{"compound": "BAsO3", "space_group": "R3", "method": "r2SCAN", "volume [Å³ per atom]": 32.0}
{"compound": "RbBiF4", "space_group": "P4/mmm", "measured": "RbBiF4 (Fm-3m): density = 6.3 g/cm³", "method": "r2SCAN", "mass density [g/cm³]": 5.86, "cohesive energy per atom [eV per atom]": 3.84}
{"compound": "Cs2Co3S4", "space_group": "Ibam", "method": "r2SCAN", "degree of spin polarisation of a current flowing in the best direction [%]": 0.0, "max. AM spin splitting [eV]": 0.00, "average altermagnetic (AM) splitting of opposite-spin bands [eV]": 0.000}
{"compound": "Pt2Mo-type VNi2", "space_group": "Immm", "method": "the RPA on formation and cohesion (on PBEsol's orbitals)", "formation energy E_f at the RPA level [eV per atom]": -0.22}
{"compound": "cubic SrHfO3", "space_group": "Pm-3m", "measured": "SrHfO3 (orthorhombic perovskite, Pnma): density = 7.6 g/cm³", "method": "r2SCAN", "mass density [g/cm³]": 7.53, "energy relative to competing phases [meV per atom]": 29}
{"compound": "Ba3PbBr8", "space_group": "I4/mmm", "method": "r2SCAN", "ΔEf [eV per atom]": -2.16}
{"compound": "paramontroseite VO2", "space_group": "Pnma", "measured": "density = 4 g/cm³ (paramontroseite, orthorhombic)", "method": "r²SCAN+U", "mass density [g/cm³]": 4.27, "energy relative to competing phases [meV per atom]": 52}
{"compound": "AlOCl (aluminum oxychloride)", "space_group": "Pmmn", "measured": "formation enthalpy = -794.8 kJ/mol (powder, 298 K, solution calorimetry)", "method": "optB86b-vdW", "ΔEf [eV per atom]": -2.57}